Simulation summary

Calculations on K4P3H7 (R3) with HSE06 yield a theoretical Eg (direct) of 3.75 eV.

Calculations on Ba3Nb16O23 (Cmmm) with r2SCAN yield a width of the energy window where the principal components of Re ε differ in sign of 0.00 eV, a CIELAB chroma of 7, a lightness L* of 69, an a* of 1, a CIELAB yellow-blue coordinate b* of 7 and a plasma energy (minimum over polarisation directions) of 1.19 eV.

Calculations on CaAl2B6 (Pbam) with r2SCAN yield a formation enthalpy of -0.25 eV/atom.

With HSE06, we obtain for K2(ClF4)(HF2) (C2/m) a theoretical Eg (direct) of 6.01 eV, a crystallographic density Dx of 2.40 g/cm3 and a decomposition energy (negative if stable) of 12 meV/atom.

With r2SCAN's bands fitted to HSE06's (with spin-orbit coupling), we obtain for defect chalcopyrite HgIn2Te4 (I-4) an Eg used (HSE06+SOC) of 1.03 eV.

With isotropic Eliashberg theory in PBEsol, we obtain for SrLa3Te2 (I4mm) a superconducting transition temperature from isotropic Eliashberg theory of 1.2 K.

Experiment gives ReO3 (Pm-3m) a density of 7.43 g/cm³. With r2SCAN, we obtain for cubic rhenium trioxide a crystallographic density Dx of 7.40 g/cm3, a decomposition energy (negative if stable) of -124 meV/atom, a cohesion energy of 5.78 eV/atom and a density of states at the Fermi level of 0.21 per eV per atom.

Calculations on KTa4O8F5 (C2221) with r2SCAN yield a formation enthalpy of -3.17 eV/atom.

With r2SCAN, we obtain for Cs3Rh6Bi2As4 (I4/mmm) a volume of 25.8 Å3/atom.

With a calculation of effective masses (r2SCAN on HSE06+D3's structure, without spin-orbit coupling), we obtain for LaMg2I7 (Cmcm) a hole effective mass in the heaviest direction of 3.56 m0, a vertical energy spacing from the valence band edge to the next band below of 0.23 eV, a minimum interband spacing to the next-higher band over near-edge electron states of 0.00 eV, a closest approach in energy of the top valence band to the next lower band around the VBM of 0.05 eV, an abs(Ec↑ − Ec↓) of 0.00 eV and an energy separation between the VBM and the opposite-spin valence band edge of 0.00 eV.

Calculations on Zr3SiC2 (P63/mmc) with r2SCAN yield a formation enthalpy of -0.92 eV/atom.

With r2SCAN+rVV10, we obtain for Cs3Ta3O6(BO3)2 (P31m) a net magnetization of 0.00 μB per atom.

Calculations on YIr3GaSi (C2/m) with PBEsol yield a formation enthalpy of -0.82 eV/atom.

Calculations on TcRu2RhB6 (P-6m2) with r2SCAN yield a crystallographic density Dx of 8.25 g/cm3, a cohesion energy of 6.52 eV/atom and a density of states at the Fermi level of 0.251 per eV per atom.

Calculations on Cs2NaYH6 (Fm-3m) with r2SCAN+rVV10 yield a theoretical Eg (direct) of 3.24 eV.

Experimentally, Ca2Si (Pnma) has a refractive index of 3.53 (film, transmission and reflection spectra). Calculations on antifluorite dicalcium silicide with HSE06, of the electrons alone, at long wavelengths yield a double refraction of 0.000 and a refractive index n of 3.040.